Q: What does r2SCAN+rVV10 give for Ti3Ga in Cmcm?
A: The average volume per atom is 16.0 A^3/atom.
Experiment gives Ti3Ga (P63/mmc) a volume of 16.54 Å³/atom (diffraction).

Task: estimate the PET-OMAD-S (machine-learned potential) result for Ag6Ge2O7 in P21 (-1% uniaxial strain along [001]).
Answer: average volume per atom 14.2 A^3/atom
In experiments on unstrained Ag6Ge2O7 (P21), the volume is 14.50 Å³/atom (diffraction).